| crystal | symmetry | case | observed | theory | remark | result |
|---|---|---|---|---|---|---|
| gadolinium lanthanum oxide (GdLaO2) | C2/m, no. 12 | - | - | optPBE-vdW | - | net magnetic moment μ 1.68 μB/atom |
| tantalum tungsten silicide (TaW2Si6) | C222, no. 21 | - | - | OFR2 | - | theoretical energy gap 0.00 eV |
| titanium tantalum carbide (TiTa2C2) | Immm, no. 71 | - | - | PET-OMAD-S (machine-learned potential) | - | formation energy -0.75 eV per atom |
| Cd-Au-Al compound CdAu2Al | P4/mmm, no. 123 | - | - | r2SCAN | - | volume per atom 17.4 A^3/atom |
| Ta-Ir-Al compound TaIr5Al4 | P4/mmm, no. 123 | - | - | HSE12+SOC | - | theoretical energy gap 0.00 eV |
| Ru3ZnSi2 | P4/mmm | - | - | LDA | - | theoretical energy gap 0.00 eV |
| cubic ReO3 | Pm-3m | at 3 GPa | ReO3 (Pm-3m) at ambient pressure: volume 13.02 Å³/atom (diffraction) | SOGGA | - | volume per atom 13.2 A^3/atom |
| sodium hydroselenide (NaHSe) | P21/m, no. 11 | - | - | CAM-B3LYP | without LO-TO splitting | highest-frequency Γ mode without LO–TO splitting 2422 cm-1 |
| In2Al2PAs3 | P-4m2 | - | - | PET-OMAD-S (machine-learned potential) | without LO-TO splitting | highest-frequency Γ mode without LO–TO splitting 363 cm-1 |
| 2H-tantalum disulphide | - | +1.5% [1-100] uniaxial strain | - | rVV10 | - | softest optical mode frequency at q = 0 (negative if unstable) 24.70 cm-1 |
| barium calcium niobium oxide (Ba2CaNbO6) | C2/m, no. 12 | -1.5% [100] uniaxial strain | - | HISS | - | volume per atom 15.1 A^3/atom |
| Li4HF3 | Pm-3m | - | - | LDA | - | volume per atom 7.6 A^3/atom |
| yttrium hafnium boride (YHf2B6) | P6/mmm, no. 191 | - | - | PBEsol | - | K0 232 GPa |
| gallium niobium fluoride (GaNbF6) | Fm-3m, no. 225 | - | - | vdW-DF | - | volume per atom 23.3 A^3/atom |
| ScPt3Al2 | P4/mmm | - | - | r2SCAN | - | theoretical density 12.28 g/cm3; mean nearest-neighbor separation 2.663 Å; lattice parameter a 3.068 Å; c-axis length 9.833 Å; avg. NN distance at the Pt site (14 neighbors) 2.901 Å |
| ordered Mg0.4Zn0.6S0.2Se0.8 | R3m, no. 160 | - | - | HISS | - | theoretical Eg (direct) 3.212 eV |